{"compound": "Ni1 P1 W1", "space_group": "Pnma, #62", "method": "DFT (r2SCAN)", "computed energy gap [eV]": 0.00}
{"compound": "Cs2 S2", "space_group": "Pa-3, #205", "method": "r2SCAN+rVV10", "computed energy gap [eV]": 2.53}
{"compound": "CsCu2Cl3", "space_group": "Cmcm", "method": "DFT (PBE)", "computed energy gap [eV]": 1.90, "measured": "CsCu2Cl3 (Cmcm): optical gap 4.33 eV (film, 90 K, optical absorption)"}
{"compound": "Bi1 Cs1 Rb2", "space_group": "P6_3mc, #186", "method": "r2SCAN+rVV10", "computed energy gap [eV]": 0.15}
{"compound": "HgSbI", "space_group": "Imma", "method": "hybrid DFT (HSE06)", "computed energy gap [eV]": 0.05}
{"compound": "Cs2 F6 Hg1 Pb1", "space_group": "Fm-3m, #225", "method": "an optimally tuned hybrid with spin-orbit coupling", "computed energy gap [eV]": 4.96}
{"compound": "K2NiF4-type Ba2ZrO4", "method": "hybrid DFT (HSE06)", "computed energy gap [eV]": 4.61}
{"compound": "Ge1 Mn1 Sr1", "space_group": "P4/nmm, #129", "system": "spin-paired calculation", "method": "DFT (r2SCAN)", "computed energy gap [eV]": 0.00}